DFT results

## W7Mo (space group R-3m), pH: 1
a Pourbaix diagram (r2SCAN, with tabulated energies of ions and oxides) results
driving force to decompose in water at pH 1 and 0.3 V: 2.29 eV per atom
share of its atoms other than O and H that dissolve or leave as gas at pH 1 and 0.3 V: 0.00 %
volume of the solids with oxygen that it turns into at pH 1 and 0.3 V, over its own: 3.3

## rock-salt ZrC (space group Fm-3m), pH: 1
a Pourbaix diagram (r2SCAN, with tabulated energies of ions and oxides) results
driving force to decompose in water at pH 1 and 0.3 V: 2.86 eV per atom
share of its atoms other than O and H that dissolve or leave as gas at pH 1 and 0.3 V: 50 %
volume of the solids with oxygen that it turns into at pH 1 and 0.3 V, over its own: 1.4